DFT results

HSE gives SrNi2Al9 in P6/mmm (remark: doubtful: it includes the strain energy of another functional's geometry) a formation energy per atom of -0.41 eV atom⁻¹.
optB88-vdW gives rhombohedral Ir-Cu compound Ir$_4$Cu$_3$ in No. 146 a N(E) within ~0.2 eV of E$_F$ of 1.000 states/eV per atom.
r²SCAN+rVV10 gives zinc-blende HgSe in No. 216 (-1% uniaxial strain along [111]) a strain energy per atom of 0.477 meV per atom and a uniaxial stress (+ tensile, − compressive) of -0.514 GPa.
GGA-PBEsol gives InSnIBr2 in C2/m a bulk modulus B of 12 GPa.
LDA predicts that cubic copper niobium fluoride CuNbF$_6$ in No. 225 has a lowest q = 0 optical phonon frequency ν$_{opt}$ (minus sign if imaginary) of -102.8 1/cm.
r²SCAN gives chalcopyrite ZnGeAs2 in I-42d a lowest q = 0 optical phonon frequency ν$_{opt}$ (minus sign if imaginary) of 74.74 1/cm.
LDA gives tetragonal lithium silver gallium sulfide LiAgGa$_2$S$_4$ in No. 121 (+2.4% biaxial strain in the (001) plane) a strain energy per atom of 5.829 meV per atom and a mean in-plane normal stress in the tension-positive convention of 1.922 GPa.
PET-OMat-S (machine-learned potential) predicts that BaSrCo2Ga2Sn4 in Amm2 (on the lattice of BaSrPt2Ga2Sn4) has a lowest q = 0 optical phonon frequency ν$_{opt}$ (minus sign if imaginary) of 46.74 1/cm.
LAK predicts that cubic Mg-Zr-Ru compound MgZrRu$_4$ in No. 216 has a N(E) within ~0.2 eV of E$_F$ of 0.993 states/eV per atom.
r²SCAN gives tetragonal Ta-V-Ti-Ga compound TaVTi$_4$Ga$_2$ in No. 139 (-1% biaxial strain in the (001) plane) (remark: without LO-TO splitting) a highest-frequency Γ mode without LO–TO splitting of 278 1/cm.
r²SCAN gives hexagonal Mg-Co compound MgCo$_5$ in No. 189 (on the lattice of MgRh5) (remark: doubtful: a control may not isolate what it is meant to, or may not be quite as described) a lowest q = 0 optical phonon frequency ν$_{opt}$ (minus sign if imaginary) of -335.9 1/cm.
rVV10 gives TeO2 in Aea2 (remark: without LO-TO splitting) a highest-frequency Γ mode without LO–TO splitting of 567 1/cm. In experiments on TeO2 (P41212), the highest zone-centre phonon is 786 cm⁻¹ (at 85 K, by Raman scattering, on a single crystal).